Computed values

We ran HSE on Zr₂V₃Ir (101̄0) (P6₃/mmc, hexagonal) (13.3 Å thin film) (remark: doubtful: it includes the strain energy of another functional's geometry) and found that its γ_surf is 2.49 J/m².

When ZrInSn₂ (P4/mmm, tetragonal) is calculated with r²SCAN, the length of lattice vector a is 3.917 angstrom, the c-axis lattice parameter is 6.197 angstrom, the ρ_calc is 7.743 g/cm3, the average nearest-neighbour interatomic distance is 3.032 angstrom and the closest atom–atom distance is 2.965 angstrom.

When SrCrO4 (I41/a) is calculated with MACE-MPA-0 (machine-learned potential), the bulk modulus B_0 is 66 GPa.

We ran HSE on substitutional Pd on the Cu site (PdCu) in chalcopyrite CuBSe₂ (6.25% Pd doping) and found that its theoretical electronic gap between occupied and empty levels is 1.160 eV, its M_tot per cell is 1 μB and its highest spin magnetic moment among all atomic sites is 0.526 μB.

We ran BEEF-vdW on substitutional W on the Al site (WAl) in 2H-AgAlO₂ (on 1 of 8 sublattice sites) (remark: doubtful: the moment doesn't fit the electron count, so bands are partly filled on this k-mesh) and found that its M_tot per cell is 2.424 μB and its highest spin magnetic moment among all atomic sites is 1.594 μB.

When substitutional Mn on the Cd site (MnCd) (site 1 of 2) in Mg₂BeCdS₄ (R3m, rhombohedral) (on 1 of 6 sublattice sites) is calculated with GGA-PBEsol, the theoretical width of the largest electronic gap close to E_F is 1.500 eV and the theoretical electronic gap between occupied and empty levels is 1.500 eV.

When Mo5Ag2 (I4/mmm) is calculated with LDA, the density of states N(E) averaged over approximately E_F ± 0.4 eV is 0.832 states/eV per atom.

We ran HSE on substitutional Pt on the Sn site (PtSn) in Sn₆SiO₈ (I4̄m2, tetragonal) (on 1 of 12 sublattice sites) and found that its theoretical electronic gap between occupied and empty levels is 0.775 eV.

When ZnCd₅B₂P₂O₁₄ (P1, triclinic) is calculated with SevenNet-l3i5 (machine-learned potential), the mixing energy relative to Zn₃BPO₇ and Cd₃BPO₇ in the Cm structure is 8.225 meV per atom.

We ran GGA-PBEsol on Ni substituting for Al in YGa4Al (Pmma) (1 in 4) and found that its density of states N(E) averaged over approximately E_F ± 0.4 eV is 0.387 states/eV per atom.

We ran LDA on Heusler TiCo2Al (Fm-3m) and found that its density of states N(E) averaged over approximately E_F ± 0.4 eV is 0.702 states/eV per atom, its spin polarization near E_F is 19.73 % and its highest spin magnetic moment among all atomic sites is 0.426 μB. Experimentally, it has an ordered moment of 0.35 μB (for Co).

We ran r²SCAN on TiTa2VC3 (R3m) and found that its density of states N(E) averaged over approximately E_F ± 0.4 eV is 0.528 states/eV per atom.

We ran r2SCAN+SOC on a two-dimensional structure of WMo₄Se₁₀ (Cm, monoclinic) (layer count 2) and found that its m_e* is 0.46 m₀.

We ran r²SCAN on Ba₂CN₂I₂ (C2/m, monoclinic) and found that its mean atomic volume is 30.2 Å³ per atom.

We ran r²SCAN on Rb₂NaRhBr₆ (101̄0) (P3̄m1, trigonal) (12.7 Å thin film) and found that its E_vac − E_VBM is 5.61 eV.

We ran GGA-PBEsol on CrIr₃ (111) (Pm3̄m, cubic) (4.4 Å thin film) and found that its electron work function is 5.36 eV.